formula & symmetry & system & experiment & theory & remark & result \\
\hline
Ba2ScTaO6 & Pmm2 & -3% biaxial strain in the (010) plane & - & MACE-MPA-0 (machine-learned potential) & - & energy relative to the unstrained cell 25.84 meV/atom; mean in-plane stress, positive in tension -10.45 GPa \\
TaWCN & #156 & - & - & PBE & - & density of states within about 0.2 eV of the Fermi level 0.299 states/eV per atom; mean Fermi velocity 2.923 10⁵ m/s \\
Hf4Co7Ge6 & Im-3m & - & - & PBE & - & lattice constant a 7.839 Å; density 10.77 g/cm³; mean distance to the nearest neighbour 2.511 Å; shortest distance from Ge to its first shell of neighbours 2.425 Å; longest distance from Ge to its first shell of neighbours 2.490 Å \\
magnesium hafnate (MgHfO$_3$) & #12 & - & - & PBEsol & doubtful & hole mass (harmonic mean over directions) 2.012 m_e \\
Cs$_4$TiGeCl$_{12}$ & #166 & - & - & PBE & - & lattice constant a 7.496 Å; lattice constant c 36.70 Å; density 3.006 g/cm³; mean distance to the nearest neighbour 2.665 Å; shortest distance from Cl to its first shell of neighbours 2.340 Å; longest distance from Cl to its first shell of neighbours 2.366 Å \\
antiperovskite Na$_3$OI & - & under biaxial strain of +1.2% in the (001) plane & - & WC & - & calculated band gap 1.89 eV \\
ordered W$_{0.5}$Mo$_{0.5}$Se$_2$ & #187 & - & - & LDA & - & volume 19.6 Å³/atom \\
GaAl$_2$N$_3$ & #156 & under biaxial strain of +2% in the (11$\bar{2}$0) plane & GaAl2N3 (alloy, P63mc): refractive index 2.176 (film, in the basal plane, prism coupling at 632.8 nm) & PBEsol & - & lowest optical phonon at the zone centre (negative if imaginary) 144.0 cm⁻¹; mean electronic relative permittivity 5.088; long-wavelength refractive index (mean over directions) 2.256 \\
Ni4As3Bi & Pmm2 & -0.5% uniaxial strain along [100] & - & MACE-MPA-0 (machine-learned potential) & - & energy relative to the unstrained cell 0.151 meV/atom; uniaxial stress, positive in tension -0.598 GPa \\
SnSi$_5$ & #44 & - & - & GW (G0W0 from PBE) & - & calculated smallest direct gap 1.076 eV \\
CaNiGeH & P4/nmm & +1% biaxial strain in the (100) plane, other dimensions held & - & LDA & - & density of states within about 0.2 eV of the Fermi level 0.354 states/eV per atom \\
ordered Sb$_2$As$_3$Ga$_{0.5}$Al$_{0.5}$ & #156 & - & - & PBEsol & - & density 4.872 g/cm³; mean distance to the nearest neighbour 2.592 Å; lattice constant a 3.930 Å; lattice constant c 26.33 Å; mean distance from the Sb site to its 4 nearest neighbours 2.883 Å \\
Ti$_5$Ge$_3$ & #193 & - & formation enthalpy -558 kJ/mol (give or take 0.052, by the third law with an estimated entropy, at 298 K, by Knudsen effusion mass spectrometry) & PET-OMat-S (machine-learned potential) & - & formation energy -0.70 eV/atom \\
ZrVMoN$_3$ & #156 & at a pressure of 4.5 GPa & - & r2SCAN & - & calculated band gap 0.00 eV \\
CeNi5 & P6/mmm & at 12 GPa, started as P6/mmm & - & r2SCAN & - & density of states within about 0.4 eV of the Fermi level 0.932 states/eV per atom; spin polarisation near the Fermi level -39.11 %; largest spin moment on one atom 0.369 μB \\
ordered In$_{0.5}$Ga$_{0.5}$S$_{0.25}$Se$_{0.75}$ & #156 & (0001) plane strained biaxially by +2%, remaining dimensions unchanged & - & r2SCAN+D3(BJ) & - & mean distance to the nearest neighbour 2.539 Å; shortest distance from Ga to its first shell of neighbours 2.437 Å; longest distance from Ga to its first shell of neighbours 2.507 Å \\